Simulation summary

1. AlGa2N4Sc (I-4, no. 82): DD-RSH-CAM theoretical smallest valence-to-conduction band gap at the same k-point 4.721 eV
2. Li2S3Si (Cmc21, no. 36): DD-r²SCANH theoretical smallest valence-to-conduction band gap at the same k-point 5.243 eV
3. Ag15Cl3P4S16 (I-43d, no. 220), ε_biax = -1.5% in the (110) plane: DFT (r2SCAN) (remark: doubtful: the cells may differ in a second way, such as a distortion that only some of them made, so their differences needn't come from the stated change) theoretical smallest valence-to-conduction band gap at the same k-point 1.750 eV
4. Ag2Se3Ti (Cmc21, no. 36): DFT (r2SCAN) theoretical smallest valence-to-conduction band gap at the same k-point 0.523 eV
5. Cs2H2Te (C2/c, no. 15): hybrid DFT (HSE06) theoretical smallest valence-to-conduction band gap at the same k-point 3.672 eV, shear modulus (VRH average) 2.09 GPa, isotropic Young's modulus in the Voigt–Reuss–Hill (VRH) scheme 5.87 GPa, νH 0.407, longitudinal sound velocity vl (polycrystalline) 1.908 km/s, transverse acoustic velocity vT in polycrystalline form 0.756 km/s
6. MnRh2S4 (Fd-3m): AM05+SOC theoretical smallest valence-to-conduction band gap at the same k-point 0.546 eV
7. Mg2Pb2SSe3 (P3m1, no. 156): GW (G₀W₀@HSE06) theoretical smallest valence-to-conduction band gap at the same k-point 2.623 eV
8. ordered Hf0.5Ti0.5O2 (P212121, no. 19): DFT (r2SCAN) theoretical smallest valence-to-conduction band gap at the same k-point 3.019 eV
9. Sr2SnO4 (P21/c): hybrid DFT (HSE06) theoretical smallest valence-to-conduction band gap at the same k-point 4.106 eV; vs lab value: Sr2SnO4 (Cmce): optical gap = 4.6 eV (roughly, at an unstated temperature, by optical absorption)
10. In4SSeTe2 (R3m, no. 160): r²SCAN+D4 theoretical smallest valence-to-conduction band gap at the same k-point 0.626 eV
11. Lu3AlO6 (Cmc21), +3.6% biaxial strain in the (100) plane: DFT (r2SCAN) theoretical smallest valence-to-conduction band gap at the same k-point 4.580 eV
12. CuNCO (P21/m), +1.5% biaxial strain in the (001) plane: TPSSh theoretical smallest valence-to-conduction band gap at the same k-point 4.093 eV
13. C7H3ClN2O2 (P-1), +0.75% biaxial strain in the (001) plane: DD-RSH-CAM theoretical smallest valence-to-conduction band gap at the same k-point 5.843 eV
14. m-O2Zr: hybrid DFT (HSE06) theoretical smallest valence-to-conduction band gap at the same k-point 5.265 eV; vs lab value: smallest direct gap = 5.3 eV (monoclinic, electron energy loss spectroscopy)
15. BeLi2SiTe4 (I-42m, no. 121): hybrid DFT (HSE06) theoretical smallest valence-to-conduction band gap at the same k-point 1.556 eV
16. Rb4TeSSe4 (Cm), +1.6% biaxial strain in the (100) plane: GLLB-SC theoretical smallest valence-to-conduction band gap at the same k-point 2.024 eV
17. C12H16CdN2S8 (C2/m, no. 12), ε_biax = +0.8% in the (010) plane: DFT (LDA) theoretical smallest valence-to-conduction band gap at the same k-point 1.278 eV
18. Mg4Se3S (P-43m): DFT (r2SCAN) theoretical smallest valence-to-conduction band gap at the same k-point 3.404 eV
19. Zn3Ga3Si2TaO14 (P321): DFT (LDA) theoretical smallest valence-to-conduction band gap at the same k-point 2.885 eV
20. AlKSe2 (I-42d, no. 122): hybrid DFT (HSE06) theoretical smallest valence-to-conduction band gap at the same k-point 3.756 eV
21. LiNbO2 (P63/mmc), +1.5% uniaxial strain along [1-100]: rSCAN theoretical smallest valence-to-conduction band gap at the same k-point 1.701 eV
22. wurtzite CdTe (P63mc), +4.5% shear strain between [0001] and [11-20]: DFT (LDA) theoretical smallest valence-to-conduction band gap at the same k-point 0.381 eV; vs lab value: CdTe (P63mc): band gap = 1.47 eV (film, UV-Vis absorption)
23. Hg3ZnS2Se2 (Cmm2), -3% uniaxial strain along [100], other dimensions held: r²SCANh theoretical smallest valence-to-conduction band gap at the same k-point 0.615 eV
24. ordered In0.4Ga0.6As (Imm2, no. 44): evGW0@r²SCAN theoretical smallest valence-to-conduction band gap at the same k-point 0.873 eV; vs lab value: In0.4Ga0.6As (alloy, F-43m): band gap = 0.9 eV (polycrystal, direct, n-type, extrapolated to 0 K, optical absorption)
25. Se2W (P-6m2, no. 187), external pressure of 2 GPa: GW (G₀W₀@PBEsol) theoretical smallest valence-to-conduction band gap at the same k-point 2.222 eV; vs lab value: Se2W (P63/mmc) at ambient pressure: smallest direct gap = 1.69 eV (0 K, reflectance of the A exciton)
26. C8H6O2 (P21/c, no. 14): TASK theoretical smallest valence-to-conduction band gap at the same k-point 3.539 eV
27. Al4S2SeTe (P1, no. 1): r²SCAN+D3(BJ) theoretical smallest valence-to-conduction band gap at the same k-point 1.591 eV
28. SbScSe3, atomically thin sheet, in-plane εxx = εyy = +0.8%: DFT (PBEsol) theoretical smallest valence-to-conduction band gap at the same k-point 1.355 eV
29. CsPdO6Cl (P312): DFT (PBEsol) theoretical smallest valence-to-conduction band gap at the same k-point 1.579 eV
30. AsCl2PTe2 (Cm, no. 8): PBEsol+D3(BJ) theoretical smallest valence-to-conduction band gap at the same k-point 0.679 eV
31. CdSSe2Zn2 (Imm2, no. 44): PBE0 theoretical smallest valence-to-conduction band gap at the same k-point 2.859 eV
32. BaKP (F-43m, no. 216), ε_biax = -1.2% in the (110) plane: QSGW theoretical smallest valence-to-conduction band gap at the same k-point 2.534 eV